Computed values

formula; symmetry; system; experiment; method; remark; result
rhombohedral Pd₃Cu₂In₂; R-3m; (0001) biaxial strain, ε = +1%; -; HSE06 hybrid DFT; -; volume per atom 16.3 Å³/atom
Zn2AlBiO6; R3; -; -; r2SCAN meta-GGA; -; volume per atom 10.7 Å³/atom
Hf2RuNiBi2; I-42d; -; -; LC-ωPBE; without LO-TO splitting; ω_max(Γ) 253 1/cm
orthorhombic Sc₂Se₂Te; Immm; (001) biaxial strain, ε = -0.5%; -; r2SCAN meta-GGA; -; volume per atom 26.9 Å³/atom
orthorhombic Mg₃Sb₂O₈; Cmce; -; -; DFT (PBEsol); -; m_e* 0.30 m₀
triclinic WOBr₂I₂; P1; -; -; HSE06 hybrid DFT; -; computed electronic band gap 0.87 eV
rhombohedral Cd₄SnTe₅; R-3m; -; -; SevenNet-l3i5 (machine-learned potential); -; bulk modulus 46 GPa
cubic Ag₃PSe₄; P-43m; -; -; DFT (PBEsol); -; DOS near E_F (about ±0.2 eV) 0.197 states/eV per atom
Cu2GeS3; Imm2; -; Cu2GeS3 (Cc): band gap 1.65 eV (powder, 295 K, quantum-efficiency edge); HSE06 hybrid DFT; doubtful; computed E_g (direct) 0.607 eV
monoclinic In₃BN₂As₂; Cm; -; -; vdW-DF-cx; -; computed electronic band gap 0.00 eV
hexagonal Hf₆MnAsP; P-6; ferromagnetic (0001) sheets with alternating magnetization; -; r2SCAN meta-GGA; doubtful; net spin moment 0.00 Bohr magnetons per atom
tetragonal MnFe₄Co₄Ni; P4mm; using the MnFe₄Pt₄Ni cell parameters; -; MS1; -; "DOS near E_F (about ±0.2 eV) 0.728 states/eV per atom; near-E_F spin polarization -61.37 %; largest local magnetic moment (spin contribution) 3.881 μ_B"
rhombohedral BaGa₂PbO₆; R-3; -; -; r2SCAN meta-GGA; doubtful; hole effective mass (harmonic mean over directions) 2.058 m₀
GaAl4B3Sb8; Cm; -; -; r2SCAN+D4; doubtful: it includes the strain energy of another functional's geometry; ΔH_f 0.15 eV per atom
tetragonal La₂Cu₃Sn₆; I4mm; -; -; r2SCAN meta-GGA; -; computed electronic band gap 0.00 eV
orthorhombic Au₂In₃Sb₂; Fmm2; pressure: 4 GPa; -; N12; -; computed electronic band gap 0.00 eV
tetragonal NiPtIr₆; P4/nmm; -; -; r2SCAN meta-GGA; -; "DOS near E_F (about ±0.4 eV) 1.101 states/eV per atom; near-E_F spin polarization -3.94 %; largest local magnetic moment (spin contribution) 0.874 μ_B"
orthorhombic ordered Cr₂FeAl₀.₅Ga₀.₅; Pmmn; (010) biaxial strain, ε = -1%; -; r2SCAN meta-GGA; doubtful; strain energy per atom 3.586 meV/atom
tetragonal ordered GaP₀.₈₇₅Sb₀.₁₂₅; I-42m; (001) biaxial strain, ε = -1.6%; -; TPSS; -; hole effective mass (harmonic mean over directions) 0.206 m₀
TiCo8; I4/mmm; -1.6% uniaxial strain along [001]; -; PET-OMat-S (machine-learned potential); -; volume per atom 11.2 Å³/atom
trigonal ZnPbSeTe; P3m1; -; -; r2SCAN meta-GGA; -; "ρ_calc 5.949 g cm⁻³; mean distance to the closest neighbouring atom 2.673 Å; lattice constant a 4.277 Å; lattice constant c 25.33 Å; average Pb-site bond length (4 nearest neighbors) 3.067 Å"
Ga4NP2As; Cm; -; -; PET-OMat-S (machine-learned potential); -; ΔH_f -0.29 eV per atom
InAl3AsSb3; P3m1; -; -; SCAN+rVV10; -; m_e* 0.08 m₀
tetragonal Ag₄SO₅; I4/m; -; -; r2SCAN meta-GGA; -; DOS near E_F (about ±0.2 eV) 0.527 states/eV per atom
cubic lanthanum hexaboride (LaB₆); Pm-3m; using the CaB₆ cell parameters; -; DFT-LDA; -; DOS near E_F (about ±0.2 eV) 0.123 states/eV per atom
β-magnesium molybdate; C2/m; (001) biaxial strain, ε = -0.75%; unstrained MgMoO4 (C2/m): volume 13.23 Å³/atom (293 K, diffraction); r2SCAN meta-GGA; -; volume per atom 13.2 Å³/atom
tetragonal Sr₄PbS₅; I4/m; -; -; r2SCAN meta-GGA; -; ΔH_f -2.11 eV per atom
cubic UNi₄In; F-43m; uniaxially strained by +1.5% along [110], zero transverse strain; -; DFT (PBEsol); -; "DOS near E_F (about ±0.2 eV) 1.558 states/eV per atom; near-E_F spin polarization 38.41 %; largest local magnetic moment (spin contribution) 0.404 μ_B; strain energy per atom 2.809 meV/atom; uniaxial tensile stress (negative in compression) 3.797 GPa"
Rb; Im-3m; -; bulk modulus 2.5 GPa (bcc); vdW-DF; -; bulk modulus 7 GPa
A15 V₃Au; -; -; -; PBEsol+SOC; -; DOS near E_F (about ±0.2 eV) 1.780 states/eV per atom
tetragonal Fe₅NiSi₂; P-4m2; -; -; SevenNet-l3i5 (machine-learned potential); -; "c44 124.6 GPa; ν_H 0.407; longitudinal wave velocity of the polycrystalline aggregate 6.022 km s⁻¹; polycrystalline shear wave velocity 2.388 km s⁻¹; θ_D from the mean sound velocity 362.7 K"
orthorhombic elemental sulfur (S); Pnnm; +2.4% biaxial strain in (010), no Poisson relaxation; unstrained S (orthorhombic, Fddd): band gap 2.6 eV; r2SCAN+D3(BJ); -; computed electronic band gap 2.42 eV